Computed values

Calculations on Sc2SbTe (R3m) with SCAN+rVV10 yield an average volume per atom of 25 Å3/atom.
Calculations on Sr2CaNi3Si6 (C2/m) with SevenNet-0 (machine-learned potential) yield an average volume per atom of 19 Å3/atom.
Calculations on wurtzite GaAs (P63mc) ((11-20)-plane biaxial strain: -1.5%) with GFN1-xTB (tight binding) yield an average volume per atom of 24 Å3/atom. When unstrained GaAs (F-43m) is measured, the volume is 22.59 Å³/atom (diffraction).
With r2SCAN, we obtain for ScAuTe2 (R-3m) an average volume per atom of 33 Å3/atom.
Calculations on the cobalt zinc carbide Co3ZnC (Pm-3m) with HSE06 (remark: doubtful) yield an average volume per atom of 11 Å3/atom.
With PBEsol, we obtain for the chromium boride Cr2B (I4/mcm) an average volume per atom of 9 Å3/atom. Measurements on it find a volume of 9.67 Å³/atom (diffraction).
Calculations on sphalerite ZnSe (-3% [111] uniaxial strain) with PBEsol+U yield an average volume per atom of 22 Å3/atom. In experiments on unstrained ZnSe (F-43m), the volume is 22.55 Å³/atom (diffraction).
Calculations on the Co-Ni-Ag-Al compound CoNiAgAl (Pmm2) with r²SCAN+rVV10 yield an average volume per atom of 13 Å3/atom.
With PBEsol, we obtain for elpasolite (K2NaAlF6) an average volume per atom of 13 Å3/atom. When it is measured, the volume is 13.36 Å³/atom (diffraction).
Calculations on the Ag-Cu compound Ag3Cu (Pm-3m) with r²SCAN+D3(BJ) yield an average volume per atom of 15 Å3/atom.
With r²SCAN+rVV10, we obtain for Sc2Al2BiSb (I4mm) an average volume per atom of 22 Å3/atom.
Calculations on Pd (Fm-3m) (+2.4% [110] uniaxial strain) with LDA yield an average volume per atom of 14 Å3/atom. When unstrained Pd (Fm-3m) is measured, the volume is 14.75 Å³/atom (diffraction).
Calculations on Sr3PBr3 (Pm-3m) with HSE06 yield an average volume per atom of 34 Å3/atom.
With rMS-RPBEl, we obtain for the ruthenium oxide RuO2 (P42/mnm) an average volume per atom of 11 Å3/atom. Experiment gives it a volume of 10.46 Å³/atom (diffraction).
Calculations on AlAgSeS (P3m1) with r2SCAN yield an average volume per atom of 20 Å3/atom.
Calculations on MgCu2SnSe3Te (Cm) with PBEsol yield an average volume per atom of 25 Å3/atom.